Computed values

1. In₃AsSb₂ (space group P4̄m2): r²SCANh (remark: doubtful: the k-mesh, or the interpolation on it, may be too coarse) calculated direct band gap 0.290 eV
2. YAuS2 (space group R-3m): DD-r²SCANH calculated direct band gap 3.921 eV
3. AgGa₃As₂S₂ (space group P4̄m2): HSE06 hybrid DFT calculated direct band gap 1.185 eV
4. Ag₂ScF₅ (space group Immm): CAM-B3LYP calculated direct band gap 6.808 eV
5. K₂ThCu₂S₄ (space group C2/m), at 1.5 GPa: HISS calculated direct band gap 2.310 eV; vs observed: K2ThCu2S4 (C2/m) at ambient pressure: optical gap 2.17 eV (at an unstated temperature, by optical spectroscopy)
6. AlSCl (space group P3m1), uniaxially strained by +1.5% along [11̄00]: revPBE0 calculated direct band gap 5.897 eV
7. orthorhombic perovskite SrZrO₃ (space group Pnma), shear strain of +2.25% between the [010] and [100] directions: HSE06 hybrid DFT calculated direct band gap 5.326 eV
8. Rb2CN2 (space group C2/m): r²SCAN50 calculated direct band gap 6.859 eV
9. CdSbBr (space group P2₁/m): rVV10 calculated direct band gap 0.902 eV
10. K₂BaSnI₆ (space group R3), ε = +1.6% along [112̄0], all other strain components zero: HSE06 hybrid DFT calculated direct band gap 3.661 eV, strain-induced change in total energy 0.786 meV atom⁻¹, uniaxial stress (+ tensile, − compressive) 0.315 GPa
11. Cu₃TaS₃Te (space group R3m): HSE06 hybrid DFT calculated direct band gap 3.054 eV
12. wurtzite CdS (space group P63mc), +2% uniaxial strain along [11-20], other dimensions held: RS-DDH calculated direct band gap 2.204 eV; vs observed: unstrained CdS (P63mc): band gap 2.42 eV
13. LiAlS₂ (space group R3̄m), cell parameters taken from LiRhS₂: TPSSh calculated direct band gap 3.844 eV
14. ZnGa₂SiN₄ (space group I4̄2m), cell parameters taken from ZnIn₂SiN₄: r²SCAN-L calculated direct band gap 1.531 eV
15. Be₃Hg₂ZnS₆ (space group P3m1): sX-LDA calculated direct band gap 0.979 eV
16. Ca₄Sn₂SeO₇ (space group Pm): WC calculated direct band gap 0.288 eV
17. Zr₂PbGeS₆Se₂ (space group Cm): PBEsol0 calculated direct band gap 1.916 eV
18. AuGaSTe (space group Cc): HSE06 hybrid DFT calculated direct band gap 2.486 eV, hole effective mass (harmonic mean over directions) 0.575 m0, G_Hill 13.28 GPa, modulus of elasticity (Hill average) 33.06 GPa, Poisson's ratio (Voigt–Reuss–Hill average) 0.245, polycrystalline longitudinal sound velocity 2.444 km/s
19. InGaSb2 (space group Cm): r2SCAN meta-GGA (remark: doubtful: the gap is so narrow that the bands may be crossed or inverted) calculated direct band gap 0.021 eV; vs observed: Ga0.5In0.5Sb (alloy, F-43m): band gap 0.34 eV
20. BaSrZrS₄ (space group P2₁/m): mBJ calculated direct band gap 3.158 eV
21. ordered PbSe₀.₅Te₀.₅ (space group R3̄m), under biaxial strain of +1.5% in the (0001) plane: AK13 calculated direct band gap 1.507 eV; vs observed: unstrained PbSe0.5Te0.5 (alloy, Fm-3m): band gap 0.3 eV (300 K, optical gap)
22. Rb₂PbSe₂O₈ (space group R3̄m), cell parameters taken from K₂PbSe₂O₈: HSE06 hybrid DFT calculated direct band gap 5.724 eV
23. CuGa2AsSe2 (space group I-4m2), on the lattice of CuGa2AsTe2: HISS calculated direct band gap 0.681 eV
24. Cu₃In₃SiSe₈ (space group P4̄): HSE06 hybrid DFT calculated direct band gap 1.473 eV